DFT results

crystal, symmetry, case, theory, remark, result, expt.
Ba2Zn2SiSn, P-6m2, -, r2SCAN meta-GGA, doubtful, resistivity at 300 K 59.8 μΩ cm, -
Ba3OSe2, P-3m1, -, DFT (PBEsol), -, elastic Debye temperature 200.9 K, -
CdZnBa4, Cmmm, "(001)-plane biaxial strain: -4.5%, cell clamped out of plane", r2SCAN meta-GGA, -, "density of states within about 0.2 eV of the Fermi level 0.999 states/eV per atom; energy relative to the unstrained cell 21.74 meV/atom; mean in-plane stress, positive in tension -1.875 GPa", -
In3BAl2Sb6, Pmm2, -, r2SCAN meta-GGA, -, bulk modulus 52 GPa, -
Sc2Ti6O, P-3m1, -, r2SCAN meta-GGA, -, volume 17.0 Å³ per atom, -
LaLi3Sb2, P-3m1, -, mBJ, -, theoretical band gap 0.66 eV, -
ZnHg3S4, I-42m, -, DFT (PBEsol), without LO-TO splitting, highest zone-center phonon frequency 296 cm⁻¹, -
Mn2Co3Al, Cmmm, "+2.25% biaxial strain in the (100) plane, other dimensions held", MACE-MPA-0 (machine-learned potential), -, "energy relative to the unstrained cell 14.19 meV/atom; mean in-plane stress, positive in tension 8.148 GPa", -
Cu2ScNaCl6, R-3, -, MACE-MPA-0 (machine-learned potential), -, bulk modulus 22 GPa, -
Cd2GaPN4, Pmn21, on the lattice of Cd2InPN4, DFT (PBEsol), -, theoretical band gap 0.48 eV, -
stannite-type CZTSe, -, -1% (110) biaxial strain, PET-OMAD-S (machine-learned potential), -, volume 22.4 Å³ per atom, unstrained Cu2ZnSnSe4 (I-42m): volume = 22.93 Å³/atom (diffraction)
Ba3GeO, Pm-3m, -, r2SCAN meta-GGA, -, theoretical band gap 0.00 eV, "Ba3GeO (orthorhombic inverse perovskite, Pnma): band gap = 0.58 eV (ceramic, 300 K, diffuse reflectance)"
Rh2ScCa, P4/mmm, -, HSE06 hybrid DFT, doubtful, density of states within about 0.2 eV of the Fermi level 0.316 states/eV per atom; mean Fermi velocity 7.033 10⁵ m/s, -
CdLiKO2, C2/m, -, HSE06 hybrid DFT, -, theoretical band gap 2.62 eV, -
ZrHf2S4Te2, P3m1, -, r²SCAN+D3(BJ), -, formation energy -1.58 eV per atom, -
rock-salt magnesium telluride, -, -, BLYP+D3(BJ), -, volume 25.3 Å³ per atom, MgTe (P63mc): volume = 33.00 Å³/atom (diffraction)
ScAsS2, P1, -, DFT (PBEsol), doubtful, mean electronic relative permittivity 9.238; long-wavelength refractive index (mean over directions) 3.039, -
rock-salt cadmium sulphide, Fm-3m, +1% (110) biaxial strain, DFT-LDA, -, lowest optical phonon at the zone centre (negative if imaginary) 122.9 cm⁻¹, -
CsCaBr3 (cesium calcium bromide), P4/mbm, -, MACE-MPA-0+D3(BJ) (machine-learned potential), -, volume 36.5 Å³ per atom, -
SnAg2MgS4, P-42m, -, DFT (PBEsol), without LO-TO splitting, highest zone-center phonon frequency 337 cm⁻¹, -
Ru5NiFe2, I4/mmm, -, r2SCAN meta-GGA, without LO-TO splitting, highest zone-center phonon frequency 248 cm⁻¹, -
PdSe2 (palladium diselenide), Pa-3, under 16 GPa pressure, PET-OMAD-S (machine-learned potential), -, volume 17.1 Å³ per atom, PdSe2 (Pbca) at ambient pressure: volume = 21.20 Å³/atom (diffraction)
zinc-blende boron phosphide, -, -1.2% (111) biaxial strain, SOGGA, -, volume 11.2 Å³ per atom, unstrained BP (F-43m): volume = 11.77 Å³/atom (diffraction)
La4O4BrClI2, I4mm, -, HSE06 hybrid DFT, -, volume 25.7 Å³ per atom, -
CuPd4, I4/mmm, -, BEEF-vdW, -, volume 15.1 Å³ per atom, -
PdCa2N2, I4/mmm, -, r²SCAN+rVV10, -, theoretical band gap 0.00 eV, -
Cd3PBrI2, Pm, uniaxially strained by -1.5% along [010], CHGNet 0.3.0 (machine-learned potential), -, "energy relative to the unstrained cell 0.151 meV/atom; uniaxial stress, positive in tension -0.121 GPa", -
Ni3Cu3Pt2, Fmmm, -, BEEF-vdW, -, volume 12.8 Å³ per atom, -
NiPtNb2, P4/mmm, -, r2SCAN meta-GGA, doubtful, mean Fermi velocity 4.672 10⁵ m/s, -
Ga4P3N, R3m, -, HSE06 hybrid DFT, doubtful: it includes the strain energy of another functional's geometry, formation energy -0.32 eV per atom, -
hafnon (hafnium silicate), -, -, RS-DDH+SOC, -, theoretical band gap 8.20 eV, HfSiO4 (amorphous): band gap = 6.0 eV
Pd2Ta5, I4/mmm, -, DFT-LDA, -, density of states within about 0.2 eV of the Fermi level 0.841 states/eV per atom, -